Ta4SnC2As (P-6m2, hexagonal) by HSE06 → near-Fermi-level density of states (DOS, window half-width ≈ 0.2 eV) 0.317 states/eV per atom
Pt3GeBi5, (10-10)-oriented film, around 11 Å in thickness, indices relative to the ordered structure's axes, outermost Bi exchanged for As by TASK → near-Fermi-level density of states (DOS, window half-width ≈ 0.2 eV) 0.457 states/eV per atom
TaAu5(10-10) surface (P-62m, hexagonal), film 12.8 angstroms in thickness by HSE12s → near-Fermi-level density of states (DOS, window half-width ≈ 0.2 eV) 0.468 states/eV per atom
NiAu2Zn, (110)-oriented film, thickness ~8 Å, Cu replacing the outermost Au atoms by TM → near-Fermi-level density of states (DOS, window half-width ≈ 0.2 eV) 0.606 states/eV per atom
Co3PdNi2(11-20) surface (P-6m2, hexagonal), film 6.3 angstroms in thickness by r2SCAN → near-Fermi-level density of states (DOS, window half-width ≈ 0.2 eV) 0.904 states/eV per atom, spin polarization near the Fermi level -69.88 %, largest local magnetic moment (spin contribution) 2.186 μB
CrRh2Te4(1 1 0) surface (C2/m, monoclinic), film 7.5 angstroms in thickness by PBEsol → near-Fermi-level density of states (DOS, window half-width ≈ 0.2 eV) 0.538 states/eV per atom, spin polarization near the Fermi level 9.69 %, largest local magnetic moment (spin contribution) 2.948 μB
Fe2Pt4Ni3(1 1 0) surface (C2/m, monoclinic), film 10.2 angstroms in thickness by r2SCAN → near-Fermi-level density of states (DOS, window half-width ≈ 0.2 eV) 0.738 states/eV per atom, spin polarization near the Fermi level -61.37 %, largest local magnetic moment (spin contribution) 3.444 μB
TiMoC (I41md), (110) surface, 4.5 Å film by r2SCAN → near-Fermi-level density of states (DOS, window half-width ≈ 0.2 eV) 0.591 states/eV per atom
Ba3FeSb2O6 (P-3m1), (10-10) surface, 10.0 Å film by r2SCAN (remark: not the ground state) → near-Fermi-level density of states (DOS, window half-width ≈ 0.2 eV) 0.261 states/eV per atom, largest local magnetic moment (spin contribution) 3.545 μB
CaGa2Al2(1 0 0) surface (P4/nmm, tetragonal), film 8.6 angstroms in thickness by rVV10 → near-Fermi-level density of states (DOS, window half-width ≈ 0.2 eV) 0.410 states/eV per atom
Sc4Ru3Ga(10-10) surface (R-3m, rhombohedral), film 3.9 angstroms in thickness by PBEsol → near-Fermi-level density of states (DOS, window half-width ≈ 0.2 eV) 0.703 states/eV per atom
La2Mn2O3Se2 (I4/mmm, tetragonal) by WC (remark: not the ground state) → near-Fermi-level density of states (DOS, window half-width ≈ 0.2 eV) 0.433 states/eV per atom, spin polarization near the Fermi level -3.36 %, largest local magnetic moment (spin contribution) 3.928 μB [observed: ordered moment 4.5 μB (tetragonal layered, for Mn, neutron powder diffraction)]
La3As2S(0 1 0) surface (Immm, orthorhombic), film 9.0 angstroms in thickness by HSE06 → near-Fermi-level density of states (DOS, window half-width ≈ 0.2 eV) 0.232 states/eV per atom
VMo, (001) film, about 12 Å thick ({100} on the underlying cubic axes), with W for the outermost Mo by HSE06 → near-Fermi-level density of states (DOS, window half-width ≈ 0.2 eV) 0.943 states/eV per atom
La5Au (P4/mmm), (110) surface, 10.5 Å film by r2SCAN → near-Fermi-level density of states (DOS, window half-width ≈ 0.2 eV) 1.335 states/eV per atom
MgGa2, (0001)-oriented film, thickness ≈ 10 Å by HSE06 (remark: doubtful) → near-Fermi-level density of states (DOS, window half-width ≈ 0.2 eV) 0.364 states/eV per atom
CaLaPdAu, (110)-oriented film, thickness ~10 Å, Cu replacing the outermost Au atoms by SOGGA → near-Fermi-level density of states (DOS, window half-width ≈ 0.2 eV) 0.792 states/eV per atom
Pd2Ni6N(1 1 1) surface (Fm-3m, cubic), film 4.2 angstroms in thickness by HSE06 (remark: doubtful) → near-Fermi-level density of states (DOS, window half-width ≈ 0.2 eV) 0.548 states/eV per atom
HfPd2P2 (P-3m1, trigonal) by HSE06 → near-Fermi-level density of states (DOS, window half-width ≈ 0.2 eV) 0.507 states/eV per atom
LaYSeS (R3m), (11-20) surface, 16.1 Å film by HSE06 → near-Fermi-level density of states (DOS, window half-width ≈ 0.2 eV) 0.469 states/eV per atom
CaMgY2, (110)-oriented film, around 8 Å in thickness, indices relative to the ordered structure's axes, outermost Ca exchanged for Sr by HSE06 → near-Fermi-level density of states (DOS, window half-width ≈ 0.2 eV) 1.008 states/eV per atom
Hf4GaGeC2 (P-6m2, hexagonal) by HSE06 → near-Fermi-level density of states (DOS, window half-width ≈ 0.2 eV) 0.273 states/eV per atom
LaScTiIr2(1 0 0) surface (I-4m2, tetragonal), film 6.4 angstroms in thickness by optB86b-vdW → near-Fermi-level density of states (DOS, window half-width ≈ 0.2 eV) 0.908 states/eV per atom
WGe2 (tungsten digermanide) (Pnma, orthorhombic), (0 0 1) facet, film 17.1 angstroms in thickness by BEEF-vdW → near-Fermi-level density of states (DOS, window half-width ≈ 0.2 eV) 0.305 states/eV per atom
TiMo2NbC4(0 1 0) surface (C2/m, monoclinic), film 7.7 angstroms in thickness by PBEsol → near-Fermi-level density of states (DOS, window half-width ≈ 0.2 eV) 0.613 states/eV per atom
Ag5Cu4(1 0 0) surface (Fmm2, orthorhombic), film 7.8 angstroms in thickness by r²SCAN+SOC (remark: doubtful) → near-Fermi-level density of states (DOS, window half-width ≈ 0.2 eV) 0.329 states/eV per atom
Y2Pd2Al (P4/mbm) by optB88-vdW → near-Fermi-level density of states (DOS, window half-width ≈ 0.2 eV) 0.619 states/eV per atom
La3Pt4Ge2 (C2/m), (110) surface, 8.0 Å film by PBEsol → near-Fermi-level density of states (DOS, window half-width ≈ 0.2 eV) 0.671 states/eV per atom
V4N3 (I4/mmm, tetragonal) by HSE06 → near-Fermi-level density of states (DOS, window half-width ≈ 0.2 eV) 0.380 states/eV per atom
YCuP(1 1 0) surface (I4_1md, tetragonal), film 4.1 angstroms in thickness by HSE06 → near-Fermi-level density of states (DOS, window half-width ≈ 0.2 eV) 0.358 states/eV per atom
MgSc2Pd3 (P4/mmm), (110) surface, 9.3 Å film by HSE06 → near-Fermi-level density of states (DOS, window half-width ≈ 0.2 eV) 0.421 states/eV per atom
Sr2In2Al(1 0 0) surface (C2/m, monoclinic), film 10.4 angstroms in thickness by HSE12 → near-Fermi-level density of states (DOS, window half-width ≈ 0.2 eV) 0.626 states/eV per atom